PET-OMAD-S (machine-learned potential) gives HfWO₅ [Pm] (uniaxial strain ∥ [100]: +0.75%) a volume of 13.6 A^3/atom.
PBE gives AuCuSnBi [P3m1] a volume of 23.0 A^3/atom.
optB88-vdW predicts that 1T-HfSe₂ [P-3m1] (biaxial ε_∥ = +1.6%, (0001) plane) has a volume of 26.0 A^3/atom.
LDA predicts that layered hexagonal ScN has a volume of 12.7 A^3/atom. As measured, ScN (Fm-3m) has a volume of 11.39 Å³/atom (diffraction).